Crystal; Symmetry; Theory; Calculated band gap [eV]; lab value
CsCdAuS2; Cmme; HSEsol; 3.00; CsCdAuS2 (phase not stated): band gap = 3.0 eV
Zn3BaP3; Pm-3n, cubic; DFT-r2SCAN; 0.00; -
AuSrLi2Sb; I4mm, tetragonal; DFT-r2SCAN; 0.00; -
CdLi2F4; P2_1/c, monoclinic; DFT-r2SCAN; 4.75; -
Al3LaCa2; Cmcm, orthorhombic; DFT-PBE; 0.00; -
Sr2ScO3F; P4/nmm; DD-r2SCANH with spin-orbit coupling; 6.71; Sr2ScO3F (K2MgF4-type layered perovskite, I4/mmm): band gap = 5.38 eV (powder, diffuse reflectance spectroscopy)
Ti2Ni3Sn2; R3m; DFT-r2SCAN; 0.00; -
FeAgO3; Pm-3m, cubic; DFT-r2SCAN; 0.00; -